Simulation summary

compound	symmetry	case	functional	heat of formation [eV atom⁻¹]	experiment
Cs<sub>2</sub>BaI<sub>4</sub>	Imma	-	GGA-PBE	-1.66	-
NaAlP2S6	Fdd2	-	r²SCAN	-0.78	-
FeGaSb2O8	Pmmm	-	r2SCAN+U	-1.79	-
BaSr<sub>3</sub>CaO<sub>5</sub>	I4mm	-	r2SCAN+rVV10	-2.98	-
MnCo<sub>4</sub>Ga<sub>3</sub>	Im-3m	-	GGA-PBE	-0.22	-
KSiF5·H2O	Cmme	-	r2SCAN+rVV10	-2.75	-
AgCoF<sub>5</sub>	C2/c	-	r2SCAN+rVV10	-1.81	-
NaB<sub>2</sub>F<sub>7</sub>	R-3	-	r²SCAN	-3.09	-
Sr<sub>2</sub>SbCl	I4<sub>1</sub>/amd	-	HSEsol	-1.75	-
NHCl	Cm	-	r2SCAN+rVV10	-0.11	-
Mg3ZnO4	P2/c	-	r²SCAN	-2.62	-
CoPdSb<sub>4</sub>	P2/m	-	r²SCAN	-0.23	-
K<sub>8</sub>LaMn	C2/m	-	r²SCAN	0.05	-
KCmPd<sub>6</sub>	Fm-3m	-	r²SCAN	-0.24	-
Sr<sub>2</sub>GeS<sub>4</sub>	P2<sub>1</sub>	-	GGA-PBE	-1.42	-
NaGeCl<sub>3</sub>	R-3	-	r2SCAN+rVV10	-1.40	-
Ba<sub>2</sub>Mn<sub>2</sub>SnP<sub>4</sub>	P-4m2	-	r²SCAN	-0.86	-
CsZnMnF6	Imma	-	r²SCAN	-2.87	-
GaCl<sub>3</sub> (gallium chloride)	C2/m	-	r2SCAN+D4	-1.35	formation enthalpy = -525 kJ/mol (298 K, thermochemical tables)
Sr<sub>3</sub>Zn<sub>6</sub>Ga<sub>2</sub>Ge<sub>4</sub>	I4/mmm	-	r²SCAN	-0.43	-
Na<sub>3</sub>Pb<sub>5</sub>	I-42d	spin polarization neglected	r²SCAN	-0.19	-
CaCu<sub>3</sub>Ru<sub>4</sub>O<sub>12</sub> (calcium copper ruthenate)	Im-3	-	GGA-PBE	-1.06	-
GaAlGe2Te2	R3m	-	r²SCAN	-0.33	-
CsBi2F7	P-3m1	-	r²SCAN	-2.63	-